Computed values

We ran PBEsol on VPtTe4 [P2/m] (+1.5% uniaxial strain along [001]) and found that its D(E) averaged from about 0.2 eV below to about 0.2 eV above E_F is 0.584 states/eV per atom, its spin polarisation in the vicinity of the Fermi level is 45.18 % and its maximum local spin moment is 1.566 Bohr magnetons. When Au2CuSn [C2/m] (at 0.5 GPa) is calculated with PBE+D3(BJ), the D(E) averaged from about 0.2 eV below to about 0.2 eV above E_F is 0.275 states/eV per atom and the average Fermi velocity is 9.133 10⁵ m/s. We ran PET-OMAD-S+D3(BJ) (machine-learned potential) on Al4TeSeS2 [P3m1] and found that its E_f is -0.60 eV per atom. We ran PET-MAD-S 1.6 (machine-learned potential) on a sheet of Zr2N2ClBr (remark: without LO-TO splitting) and found that its top zone-centre optical mode is 672 1/cm. When Al2PAs [P3m1] ((0001) biaxial strain, ε_∥ = +3.6%, ε_⊥ = 0) is calculated with GFN1-xTB (tight binding), the strain energy is 26.07 meV/atom and the ⟨σ_∥⟩ (tension positive) is 4.905 GPa. When alpha-Zr [P63/mmc] is calculated with r2SCAN, the D(E) averaged from about 0.2 eV below to about 0.2 eV above E_F is 0.879 states/eV per atom. When Al is calculated with PBEsol, the D(E) averaged from about 0.2 eV below to about 0.2 eV above E_F is 0.390 states/eV per atom, the average Fermi velocity is 15.02 10⁵ m/s, the directionally averaged bare plasma frequency is 12.48 eV and the directionally averaged resistivity–mean free path product is 5.002 10⁻¹⁶ Ω m². As measured, Al (Fm-3m) has a plasma energy of 12.3 eV (Drude fit to optical data) and a product of resistivity and mean free path of 7.6 10⁻¹⁶ Ω m² (single crystal, by Fuchs' model, residual resistivity against thickness). We ran PBE on AuIn2 [Fm-3m] and found that its a-axis length is 6.700 Å, its crystallographic density D_x is 9.421 g/cm³ and its average nearest-neighbor distance is 2.901 Å. Experiment gives AuIn2 (Fm-3m) a = 6.519 Å (CaF2 type) and a density of 10.3 g/cm³. We ran PBE on double perovskite Cs2AgInBr6 and found that its average volume per atom is 35.2 Å^3/atom. When GaAlNP [R3m] (at 4 GPa) is calculated with PBE, the volume strain ε_V is -3.642 %. We ran PBEsol on MoSiC2 [P-4m2] and found that its D(E) averaged from about 0.2 eV below to about 0.2 eV above E_F is 0.672 states/eV per atom and its average Fermi velocity is 3.864 10⁵ m/s. We ran PBE+D3(BJ) on BiSbSeTe2 [P2_1/m] (biaxially strained by +0.8% in the (010) plane) and found that its strain energy is 0.847 meV/atom and its ⟨σ_∥⟩ (tension positive) is 0.538 GPa. We ran PBE0@PBE on KAlSnO4 [P31c] and found that its theoretical band gap is 5.25 eV. We ran PET-OMat-S (machine-learned potential) on Ba2HgCuO4 [P4/mmm] ((100) biaxial strain, ε_∥ = +2.4%, ε_⊥ = 0) and found that its strain energy is 9.427 meV/atom and its ⟨σ_∥⟩ (tension positive) is 3.187 GPa. We ran GFN1-xTB (tight binding) on SnSi4CGe4 [Imm2] and found that its average volume per atom is 20.8 Å^3/atom. When Hg3SSeTe [P3m1] (+1.6% biaxial strain in the (0001) plane, other dimensions held) is calculated with revPBE, the theoretical band gap is 0.00 eV.